When In4C2SSe (I-4) is calculated with r²SCAN, the mean atomic volume is 21.4 Å³/atom.
When intermetallic Hf₂Au₃ (P4/nmm) is calculated with HSE, the mean atomic volume is 18.8 Å³/atom.
We ran r²SCAN on Cd6 S1 Te5 (I222) and found that its mean atomic volume is 29.9 Å³/atom.
We ran mBEEF on Al1 B1 In2 P4 (Amm2) and found that its mean atomic volume is 20.4 Å³/atom.
We ran vdW-DF2 on Cs3 F1 O4 S1 (P4̄3m) and found that its mean atomic volume is 23.5 Å³/atom.
When Hf1 S1 Se1 (P3m1) is calculated with r2SCAN+D3(BJ)+SOC, the mean atomic volume is 23.7 Å³/atom.
We ran rev-vdW-DF2 on Tl₂CdF₄ (thallium cadmium fluoride) (I4/mmm) and found that its mean atomic volume is 19.2 Å³/atom.
In the lab, unstrained V2O5 (Pmmn) shows a volume of 12.65 Å³/atom (diffraction). When beta-V₂O₅ (biaxial ε∥ = -1.2%, (001) plane) is calculated with HSE06+D3(BJ), the mean atomic volume is 11.0 Å³/atom.
When K1 Po1 Rb1 (I4̄m2) is calculated with LDA, the mean atomic volume is 48.1 Å³/atom.
As measured, BeH2 (Ibam) has a volume of 8.09 Å³/atom (diffraction). We ran GGA-PBEsol on BeH₂ (beryllium hydride) (I4̄2d) and found that its mean atomic volume is 7.6 Å³/atom.
We ran PET-MAD-S 1.6 (machine-learned potential) on Cs1 H2 K4 Rb1 Te2 (I4/mmm) and found that its mean atomic volume is 32.9 Å³/atom.
When intermetallic LiPd₂Au₉ (P3̄m1) is calculated with r²SCAN, the mean atomic volume is 16.7 Å³/atom.